Formula; Symmetry; measured; Functional; Cell volume per atom [A^3/atom]
Ga₅MoEr; P4/mmm, #123; -; DFT (r2SCAN); 18.3
Mo₂Cl₇; Cmm2, #35; -; r2SCAN+U+rVV10; 27.3
ZnK₄P₂; R3̄m, #166; volume 34.53 Å³/atom (diffraction); r2SCAN+rVV10; 33.5
ZnCdNa₂Sb₂; P2₁/m, #11; -; DFT-PBE; 26.0